K2PtS2 in Immm, orthorhombic by LDA => lattice parameter a 3.583 Å, cell length b 6.865 Å, lattice constant c 9.170 Å, density 4.968 g cm⁻³, ⟨dNN⟩ 2.673 Å, separation of the closest pair of atoms 2.344 Å [measured: a = 3.59 Å (diffraction, on the paper's own axes)]
glaserite-type K3NaSe2O8 in P-3m1 by r2SCAN => lattice parameter a 5.840 Å, lattice constant c 7.478 Å [measured: a = 5.906, c = 7.552 Å (diffraction)]
SiGe in P21/m, monoclinic, silicon-site gallium (next to 1 Ge and 3 Si), under -1.2% of biaxial strain in the (001) plane ({110} on the underlying cubic axes), 12.5% Ga by PBE => lattice parameter a 5.532 Å, cell length b 3.925 Å, lattice constant c 8.062 Å, mean dopant–neighbour distance over the 4 closest atoms 2.434 Å, lattice volume change on a per-atom basis 0.895 %
TaNbN2 in P-6m2, hexagonal by PBEsol => lattice parameter a 2.951 Å, lattice constant c 5.534 Å, density 12.01 g cm⁻³, ⟨dNN⟩ 2.192 Å, separation of the closest pair of atoms 2.190 Å
In4Se3S in Cm, monoclinic by PBE+D3(BJ) => lattice parameter a 16.67 Å, cell length b 3.999 Å, lattice constant c 6.923 Å, density 5.290 g cm⁻³, ⟨dNN⟩ 2.615 Å, β (conventional cell) 97.91 degrees
GaAlN2 in P3m1, trigonal, aluminum-site tin (site 2 of 2), 1 in 8 by r2SCAN => lattice parameter a 3.177 Å, lattice constant c 10.33 Å, mean dopant–neighbour distance over the 4 closest atoms 2.107 Å, lattice volume change on a per-atom basis 3.574 %
MgGeN2 in R-3m by r2SCAN => lattice parameter a 2.960 Å, lattice constant c 14.87 Å
rhombohedral Bi in R-3m, rhombohedral by PBEsol => lattice parameter a 4.525 Å, lattice constant c 11.65 Å, density 10.08 g cm⁻³, ⟨dNN⟩ 3.080 Å, separation of the closest pair of atoms 3.080 Å [measured: a = 4.546, c = 11.862 Å (hexagonal axes, 298 K, asymmetric X-ray film method), density = 9.747 g/cm³ (at STP)]
Si3C in P-4m2, tetragonal, silicon-site phosphorus (next to 4 Si), under +1.2% of biaxial strain in the (001) plane, 16.7% P by PBEsol => lattice parameter a 3.454 Å, lattice constant c 4.850 Å, mean dopant–neighbour distance over the 4 closest atoms 2.264 Å, lattice volume change on a per-atom basis -2.420 %
M'-YTaO4 in P2/c, monoclinic, yttrium-site hafnium, 1 in 4 by PBEsol => lattice parameter a 5.056 Å, cell length b 5.349 Å, lattice constant c 5.244 Å, mean dopant–neighbour distance over the 8 closest atoms 2.198 Å, lattice volume change on a per-atom basis -3.076 %
CuAl7 in C2/m, monoclinic, aluminum-site silicon (site 3 of 4), under -3.6% of biaxial strain in the (001) plane ({111} on the underlying cubic axes), 14.3% Si by PBEsol => lattice parameter a 9.349 Å, cell length b 5.419 Å, lattice constant c 4.910 Å, mean dopant–neighbour distance over the 12 closest atoms 2.745 Å, lattice volume change on a per-atom basis -1.047 %
Ti3Ta3Al2C4 in P3m1, Hf substituting for Ti (site 2 of 3), 16.7% Hf by PBE => lattice parameter a 3.113 Å, lattice constant c 18.86 Å, mean dopant–neighbour distance over the 6 closest atoms 2.294 Å, lattice volume change on a per-atom basis 1.648 %
PdIn2 in I4/mmm, tetragonal by r2SCAN => lattice parameter a 3.681 Å, lattice constant c 8.774 Å, density 9.388 g cm⁻³, ⟨dNN⟩ 2.869 Å, separation of the closest pair of atoms 2.824 Å
MgHg2ZnS4 in Pmm2, orthorhombic, sulfur-site arsenic (next to 4 Hg), 12.5% As by PBEsol => lattice parameter a 3.974 Å, cell length b 3.983 Å, lattice constant c 11.79 Å, mean dopant–neighbour distance over the 4 closest atoms 2.556 Å, lattice volume change on a per-atom basis 1.097 %
SnGe2 in P-3m1, trigonal by PBE => lattice parameter a 4.292 Å, lattice constant c 10.50 Å
WO3 in Im-3, cubic, tungsten-site niobium, 12.5% Nb by PBE => lattice parameter a 7.697 Å, mean dopant–neighbour distance over the 6 closest atoms 1.966 Å, lattice volume change on a per-atom basis 1.123 %
CuSe2 in Pa-3 by PBEsol => lattice parameter a 6.055 Å, density 6.627 g cm⁻³, ⟨dNN⟩ 2.418 Å, separation of the closest pair of atoms 2.359 Å [measured: a = 6.123 Å]
SnGeO4 in P-421m, tetragonal by r2SCAN => lattice parameter a 4.589 Å, lattice constant c 6.099 Å
bct C in I4/mmm, tetragonal by LDA => lattice parameter a 4.324 Å, lattice constant c 2.481 Å
K2PbSiTe4 in C2/m, monoclinic by PBE => lattice parameter a 16.83 Å, cell length b 4.215 Å, lattice constant c 7.905 Å, density 4.987 g cm⁻³, ⟨dNN⟩ 3.043 Å, β (conventional cell) 102.0 degrees
TaNbTe8 in P422, tetragonal by PBEsol => lattice parameter a 6.507 Å, lattice constant c 6.800 Å, density 7.466 g cm⁻³, ⟨dNN⟩ 2.870 Å, mean Te–neighbor distance (5 nearest neighbors) 3.048 Å
InGaAsSb in R3m, rhombohedral by PBEsol => lattice parameter a 4.306 Å, lattice constant c 21.34 Å, density 5.541 g cm⁻³, ⟨dNN⟩ 2.608 Å, separation of the closest pair of atoms 2.580 Å
MgCdS2 in R3m, rhombohedral, sulfur-site selenium (next to 3 Cd and 1 Mg), 1 in 14 by PBE => lattice parameter a 4.125 Å, lattice constant c 20.18 Å, mean dopant–neighbour distance over the 4 closest atoms 2.624 Å, lattice volume change on a per-atom basis 1.012 %
YScInN3 in Imm2, orthorhombic by r2SCAN => lattice parameter a 3.322 Å, cell length b 4.723 Å, lattice constant c 9.880 Å
LaYO3 in P-3m1, trigonal, lanthanum-site barium, 1 in 6 by r2SCAN => lattice parameter a 3.848 Å, lattice constant c 12.00 Å, mean dopant–neighbour distance over the 7 closest atoms 2.765 Å, lattice volume change on a per-atom basis 2.807 %
NiAs-type NiTe by PBEsol => lattice parameter a 3.993 Å, lattice constant c 5.183 Å, density 8.644 g cm⁻³, ⟨dNN⟩ 2.618 Å, separation of the closest pair of atoms 2.592 Å [measured: a = 3.955, c = 5.359 Å (diffraction), density = 8.37 g/cm³ (NiAs type, powder, X-ray density)]
InAl2AsBi2 in Cm, monoclinic by r2SCAN => lattice parameter a 14.66 Å, cell length b 4.405 Å, lattice constant c 6.259 Å, density 5.993 g cm⁻³, ⟨dNN⟩ 2.604 Å, β (conventional cell) 114.9 degrees
ZrTi2N3 in P-3m1, trigonal, titanium-site niobium, 1 in 8 by PBE => lattice parameter a 3.105 Å, lattice constant c 7.580 Å, mean dopant–neighbour distance over the 6 closest atoms 2.195 Å, lattice volume change on a per-atom basis 0.949 %
Cs2Cd2Cl3Br3 in P-6m2, hexagonal by PBE => lattice parameter a 7.750 Å, lattice constant c 6.783 Å, density 3.938 g cm⁻³, ⟨dNN⟩ 2.958 Å, mean Cd–neighbor distance (6 nearest neighbors) 2.745 Å
In2GaAlP4 in Cm by PBEsol => lattice parameter a 26.22 Å, cell length b 4.001 Å, lattice constant c 6.941 Å
rock salt TaC by PBE => lattice parameter a 4.479 Å, density 14.26 g cm⁻³, ⟨dNN⟩ 2.239 Å, separation of the closest pair of atoms 2.239 Å [measured: a = 4.454 Å (cubic), density = 14.49 g/cm³ (NaCl type)]
AuAg in R-3m, rhombohedral, gold-site cadmium, 25% Cd by PBE => lattice parameter a 2.945 Å, lattice constant c 14.51 Å, mean dopant–neighbour distance over the 12 closest atoms 2.950 Å